Compound  Space group  System  Theory  Remark  Result  experiment
FeAl  Cmcm  -  HSE06  -  density of states within about 0.2 eV of the Fermi energy 0.223 states/eV per atom; spin polarisation in the vicinity of the Fermi level -15.35 %; largest atomic spin magnetic moment 2.768 μ_B  FeAl (Pm-3m): ordered moment 0 μB (for Fe)
GaAuZr  P6₃mc, hexagonal  -  LDA  -  density of states within about 0.2 eV of the Fermi energy 0.316 states/eV per atom  -
FeNb₂  P3̄m1, trigonal  at 2.5 GPa  LDA  -  density of states within about 0.2 eV of the Fermi energy 0.802 states/eV per atom  -
Mo2W5  R-3m  on the lattice of Ti2W5  r²SCAN+SOC  -  density of states within about 0.2 eV of the Fermi energy 0.421 states/eV per atom  -
WNb₂TiN₄  P3m1, trigonal  -  SCAN+rVV10  -  density of states within about 0.2 eV of the Fermi energy 0.270 states/eV per atom  -
In₃AsS₂  Immm, orthorhombic  on the lattice of Sc3AsS2  r2SCAN  -  density of states within about 0.2 eV of the Fermi energy 0.243 states/eV per atom  -
Al4Sb3As  R-3m  at 6 GPa  HSE06  -  density of states within about 0.2 eV of the Fermi energy 0.329 states/eV per atom  -
AlGa₄N₄As  I4̄m2, tetragonal  at 20 GPa  PBEsol  -  density of states within about 0.2 eV of the Fermi energy 0.085 states/eV per atom  -
RuTiCN  Pmm2, orthorhombic  -  HISS  -  density of states within about 0.2 eV of the Fermi energy 0.347 states/eV per atom; average Fermi velocity 2.828 10⁵ m/s  -
Sn₂Ni₃Cu₃  Fmmm, orthorhombic  +3% biaxial strain in the (100) plane  HISS+SOC  doubtful: it relaxed to a cell whose proportions differ from the given one's by over 8%  density of states within about 0.2 eV of the Fermi energy 0.343 states/eV per atom; strain energy E_s 4.994 meV per atom; mean biaxial stress (tension positive) 2.137 GPa  -
Au₃Nb  P4/nmm, tetragonal  -  r2SCAN  -  density of states within about 0.2 eV of the Fermi energy 0.698 states/eV per atom  -
dicalcium cuprate  Immm, orthorhombic  -  PBEsol+U  -  density of states within about 0.2 eV of the Fermi energy 0.115 states/eV per atom  -
TaAg3  P-6m2  -  MS2  -  density of states within about 0.2 eV of the Fermi energy 0.473 states/eV per atom; average Fermi velocity 6.431 10⁵ m/s  -
1T-niobium diselenide  P3̄m1, trigonal  +5.4% shear strain between [11-20] and [0001]  r²SCAN+D3(BJ)  -  density of states within about 0.2 eV of the Fermi energy 0.599 states/eV per atom; average Fermi velocity 4.553 10⁵ m/s; strain energy E_s 3.503 meV per atom; σ_shear 0.904 GPa  -
MoHfFeAl  P4mm  -  PBEsol  -  density of states within about 0.2 eV of the Fermi energy 0.984 states/eV per atom; average Fermi velocity 2.310 10⁵ m/s; spin polarisation in the vicinity of the Fermi level 34.24 %; largest atomic spin magnetic moment 0.810 μ_B  -
ZrRuNiMg  F-43m  -  LDA  -  density of states within about 0.2 eV of the Fermi energy 0.362 states/eV per atom; average Fermi velocity 3.539 10⁵ m/s  -
ordered Zr₀.₂₅Ti₀.₇₅Zn  P4mm, tetragonal  -  r²SCAN+rVV10  -  density of states within about 0.2 eV of the Fermi energy 0.777 states/eV per atom  -
Cu2AsTe  P-6m2  -  r2SCAN  -  density of states within about 0.2 eV of the Fermi energy 0.471 states/eV per atom; average Fermi velocity 7.519 10⁵ m/s; ħω_p (directional average) 7.316 eV; ω_p (basal plane) 6.822 eV; intraband plasma energy for polarisation parallel to the c axis 8.213 eV; mean ρ_0 × λ over crystal directions 8.666 10⁻¹⁶ Ω m²  -
Cd2AgZn  P4mm  on the lattice of Au2AgZn  LDA  -  density of states within about 0.2 eV of the Fermi energy 0.194 states/eV per atom  -
Y3Zr2N4  P-3m1  -  PBEsol  -  density of states within about 0.2 eV of the Fermi energy 0.428 states/eV per atom; C11 314.6 GPa; C12 85.74 GPa; C13 70.67 GPa; C33 260.0 GPa; C44 -8.06 GPa  -
HgNiYGe₂  I4̄m2, tetragonal  +1.5% biaxial strain in the (001) plane  WC  -  density of states within about 0.2 eV of the Fermi energy 0.278 states/eV per atom  -
HgAg₂SiSe₃Te  Cm, monoclinic  -0.75% biaxial strain in the (001) plane  vdW-DF3-opt2  -  density of states within about 0.2 eV of the Fermi energy 0.065 states/eV per atom  -
Ga₂InN₂As  P3m1, trigonal  at 15 GPa  LDA  -  density of states within about 0.2 eV of the Fermi energy 0.092 states/eV per atom  -
SnHg₂GeAs₄  I4̄2m, tetragonal  -  TM  -  density of states within about 0.2 eV of the Fermi energy 0.116 states/eV per atom  -
TiZrSi  Fmmm, orthorhombic  -  r²SCAN+SOC  -  density of states within about 0.2 eV of the Fermi energy 0.585 states/eV per atom  -
PtMn₂Ge  P4/mmm, tetragonal  -2.4% uniaxial strain along [100]  SCAN  -  density of states within about 0.2 eV of the Fermi energy 0.539 states/eV per atom; average Fermi velocity 4.789 10⁵ m/s; spin polarisation in the vicinity of the Fermi level 4.66 %; largest atomic spin magnetic moment 3.895 μ_B  -
Y4AsP2Se  P2/m  -0.75% biaxial strain in the (001) plane  HSE06  -  density of states within about 0.2 eV of the Fermi energy 0.195 states/eV per atom; strain energy E_s 1.407 meV per atom; mean biaxial stress (tension positive) -1.275 GPa  -
NiIr  R3̄m, rhombohedral  -  LDA  -  density of states within about 0.2 eV of the Fermi energy 1.444 states/eV per atom; average Fermi velocity 3.648 10⁵ m/s  -
InV₃  Pm3̄n, cubic  at 6 GPa  WC  -  density of states within about 0.2 eV of the Fermi energy 1.931 states/eV per atom  -
ordered In₀.₅Ga₀.₅Ni  P4/mmm, tetragonal  -  r2SCAN  -  density of states within about 0.2 eV of the Fermi energy 0.422 states/eV per atom; average Fermi velocity 6.660 10⁵ m/s; ħω_p (directional average) 6.609 eV; ω_p (basal plane) 6.900 eV; intraband plasma energy for polarisation parallel to the c axis 5.984 eV; mean ρ_0 × λ over crystal directions 8.440 10⁻¹⁶ Ω m²  -
Ga₂Ti₄VTa  I4/mmm, tetragonal  +2% biaxial strain in the (001) plane, other dimensions held  r2SCAN  -  density of states within about 0.2 eV of the Fermi energy 0.958 states/eV per atom; spin polarisation in the vicinity of the Fermi level -19.86 %; largest atomic spin magnetic moment 2.209 μ_B; strain energy E_s 9.846 meV per atom; mean biaxial stress (tension positive) 4.789 GPa  -
L12 Ir₃Ti  Pm3̄m, cubic  at 2 GPa  PBEsol  -  density of states within about 0.2 eV of the Fermi energy 0.673 states/eV per atom; average Fermi velocity 4.902 10⁵ m/s  -